{"compound": "Mn₂La₂O₃Te₂", "space_group": "#139", "system": "in the unit cell of La₂Mn₂O₃Se₂", "method": "DFT-PBEsol", "DOS near EF (about ±0.2 eV) [states/eV per atom]": 0.202, "largest local spin magnetic moment μ_spin [μB]": 3.492}
{"compound": "RhSn₂ intermetallic", "space_group": "#140", "system": "+2% (001) biaxial strain, out-of-plane dimension fixed", "method": "HISS", "lowest optical phonon frequency at Γ (imaginary shown as negative) [cm-1]": 83.95}
{"compound": "Ga₅As₃Sb₂", "space_group": "#160", "method": "PET-MAD-S 1.6+D3(BJ) (machine-learned potential)", "remark": "without LO-TO splitting", "highest optical phonon frequency at Γ [cm-1]": 271}
{"compound": "BaPtBiO6", "space_group": "P312", "system": "-0.5% uniaxial strain along [11-20]", "method": "v2-sregTM", "DOS near EF (about ±0.2 eV) [states/eV per atom]": 0.874}
{"compound": "Sr2LaFe3O9", "space_group": "P-3m1", "method": "r2SCAN+SOC", "DOS near EF (about ±0.4 eV) [states/eV per atom]": 0.222, "largest local spin magnetic moment μ_spin [μB]": 3.481, "maximum absolute local orbital moment [μB]": 0.024, "experiment": "Sr2LaFe3O9 (P-3c1): ordered moment = 3.28 μB (for Fe, 5 K, neutron powder diffraction)"}
{"compound": "RuAu₃ intermetallic", "space_group": "#187", "method": "BEEF-vdW", "cell volume per atom [Å³/atom]": 17.5}
{"compound": "Cd2SnO4", "space_group": "Pbam", "system": "+1.5% uniaxial strain along [001]", "method": "GW (G₀W₀@HSE06)", "calculated energy gap [eV]": 2.12}
{"compound": "1T-HfSe₂", "system": "[11̄00], [0001] shear strain component = +4.5%", "method": "PBE0", "calculated energy gap [eV]": 1.77, "experiment": "unstrained HfSe2 (CdI2 type, P-3m1): band gap = 1.13 eV (indirect, optical absorption)"}